{"compound": "Rh3BSn", "space_group": "No. 140", "method": "DFT-PBEsol", "atomic volume [A^3/atom]": 13.7}
{"compound": "Ca2NiC2", "space_group": "No. 164", "method": "DFT-PBEsol", "lowest zone-center optical phonon frequency (negative if imaginary) [cm⁻¹]": 61.46}
{"compound": "TiCoAl2(11-20) slab", "space_group": "No. 166", "system": "5.5 Å film", "method": "r²SCAN+rVV10", "density of states within about 0.2 eV of the Fermi energy [states/eV per atom]": 0.728, "DOS spin polarization near EF [%]": 2.88, "highest spin moment of any atom [μB]": 1.733}
{"compound": "Co3PdNi6", "space_group": "No. 11", "method": "DFT-HSE06", "calculated band gap [eV]": 0.00}
{"compound": "Hf3Au4", "space_group": "No. 139", "method": "r²SCAN+SOC", "calculated band gap [eV]": 0.00}
{"compound": "Ta3W4Mo2(0001) slab", "space_group": "No. 164", "system": "16.5 Å film", "method": "DFT-PBEsol", "workfunction [eV]": 3.76}
{"compound": "BaIr2PdGa4", "space_group": "No. 166", "method": "SevenNet-l3i5 (machine-learned potential)", "Voigt–Reuss–Hill shear modulus [GPa]": 27.32, "Hill Young's modulus EH [GPa]": 73.94, "second-order elastic constant C11 [GPa]": 147.7, "second-order elastic constant C12 [GPa]": 83.34, "second-order elastic constant C13 [GPa]": 52.52, "second-order elastic constant C33 [GPa]": 106.6}
{"compound": "RuAl2", "space_group": "No. 139", "system": "Hg incorporated on the Al sublattice, 10% Hg", "method": "DFT-r2SCAN", "cell parameter a [Å]": 3.140, "lattice constant c [Å]": 8.630, "average bond length at the dopant site (14 nearest neighbors) [Å]": 2.867, "per-atom volume change ΔV/V0 [%]": 3.360}
{"compound": "CaCu2Si", "space_group": "No. 194", "system": "Ag incorporated on the Cu sublattice, 1 in 16", "method": "DFT-PBEsol", "remark": "doubtful", "density of states within about 0.4 eV of the Fermi energy [states/eV per atom]": 0.349}
{"compound": "Y8Co3IrPd2", "space_group": "No. 6", "method": "DFT-HSE06", "density of states within about 0.4 eV of the Fermi energy [states/eV per atom]": 0.431, "formation energy referenced to the R-3m phases of Y4Ir2Pd and Y4Co2Pd [meV atom⁻¹]": 1.746}
{"compound": "In2Ga3Al2Sb7", "space_group": "Imm2", "system": "neutral Al-on-Sb antisite (site 5 of 7), 28-atom cell, from the pure elements", "method": "MACE-MPA-0+D3(BJ) (machine-learned potential)", "E_form [eV]": 1.24}
{"compound": "Ga5AlAs2Sb4", "space_group": "No. 8", "system": "neutral interstitial H, 36-atom cell", "method": "DFT-r2SCAN", "largest displacement magnitude among host-lattice atoms [Å]": 0.597}
{"compound": "ScAl2GaO6", "space_group": "No. 146", "method": "DFT-PBEsol", "crystal density [g/cm^3]": 4.583, "mean nearest-neighbour (NN) spacing [Å]": 1.912, "cell parameter a [Å]": 4.987, "lattice constant c [Å]": 13.35, "mean separation ⟨d⟩ between aluminum and its 6 closest neighbors [Å]": 1.938}
{"compound": "CdO", "system": "(110)-oriented film, about 11 Å thick, with Mg for the outermost Cd", "method": "DFT (LDA)", "EA [eV]": 4.47}
{"compound": "CaRuBN", "space_group": "P4/nmm", "method": "DFT-r2SCAN", "cell parameter a [Å]": 3.587, "lattice constant c [Å]": 8.027, "crystal density [g/cm^3]": 5.337, "mean nearest-neighbour (NN) spacing [Å]": 1.866, "shortest interatomic distance [Å]": 1.375}
{"compound": "Sc4C3", "space_group": "No. 220", "method": "PBE0", "calculated largest eigenvalue gap in the neighborhood of the Fermi level [eV]": 1.723, "calculated HOMO-LUMO energy gap ΔEHL [eV]": 1.723}
{"compound": "TaCu(110) slab", "space_group": "No. 129", "system": "7.9 Å film", "method": "DFT-r2SCAN", "surface formation energy [J m⁻²]": 2.35}
{"compound": "Y8PtSe3S4", "space_group": "No. 166", "system": "neutral interstitial H, 32-atom cell", "method": "MVS", "density of states within about 0.4 eV of the Fermi energy [states/eV per atom]": 0.400}
{"compound": "Ti2Sn", "space_group": "No. 194", "method": "DFT-r2SCAN", "cell parameter a [Å]": 4.730, "lattice constant c [Å]": 5.621, "experiment": "a = 4.65 Å (hP6)"}
{"compound": "Hf4NbCN4", "space_group": "No. 8", "system": "neutral Nb-on-Hf antisite (site 4 of 4), 30-atom cell", "method": "DFT-HSE06", "density of states within about 0.4 eV of the Fermi energy [states/eV per atom]": 0.256}
{"compound": "Ga3Al2N2Sb3(010) slab", "space_group": "No. 8", "system": "3.8 Å film", "method": "vdW-DF3-opt2", "calculated direct band gap [eV]": 1.578}
{"compound": "Ba3Sc2Bi4(010) slab", "space_group": "No. 12", "system": "9.9 Å film", "method": "DFT-r2SCAN", "calculated band gap [eV]": 0.64}
{"compound": "LaScB2O6", "space_group": "R-3", "system": "Y substituting for Sc, 1 in 4", "method": "TASK", "calculated largest eigenvalue gap in the neighborhood of the Fermi level [eV]": 5.844, "calculated HOMO-LUMO energy gap ΔEHL [eV]": 5.844}
{"compound": "Pd2P", "space_group": "No. 225", "method": "r²SCAN+D3(BJ)-ATM", "calculated band gap [eV]": 0.00}
{"compound": "InAl3AsP3", "space_group": "No. 25", "method": "PET-OMat-S (machine-learned potential)", "atomic volume [A^3/atom]": 22.8}
{"compound": "Sr2ScBiO6", "space_group": "R-3", "method": "SOGGA", "remark": "doubtful", "directionally averaged hole effective mass (harmonic mean) [m_e]": 2.628}
{"compound": "NpO2F2", "space_group": "No. 166", "system": "2D sheet, 3 layers", "method": "MS0", "magnetic moment [μB per atom]": 0.20}
{"compound": "Pd3Ni(100) slab", "space_group": "No. 139", "system": "7.6 Å film", "method": "DFT-PBEsol", "workfunction [eV]": 5.15}
{"compound": "Ca2Pt3PdGe4", "space_group": "No. 21", "system": "Bi incorporated on the Ge sublattice (site 2 of 3), 1 in 12", "method": "DFT-r2SCAN", "density of states within about 0.4 eV of the Fermi energy [states/eV per atom]": 0.446}
{"compound": "BaAgBi", "space_group": "P-6m2", "system": "(11-20) surface, 7.3 Å film", "method": "PET-OMat-S (machine-learned potential)", "surface formation energy [J m⁻²]": 0.50}
{"compound": "Pd3Te4", "space_group": "Fd-3m", "system": "S substituting for Te, 12.5% S", "method": "vdW-DF3-opt1", "density of states within about 0.4 eV of the Fermi energy [states/eV per atom]": 0.575}
{"compound": "gamma-WO3", "method": "DFT-r2SCAN", "cell parameter a [Å]": 7.481, "lattice parameter b [Å]": 7.440, "lattice constant c [Å]": 10.63, "lattice parameter β (conventional cell) [°]": 133.8, "experiment": "a = 7.297, b = 7.528, c = 7.68 Å (monoclinic, powder, P21/n setting, XRD Rietveld refinement, on the paper's own axes)"}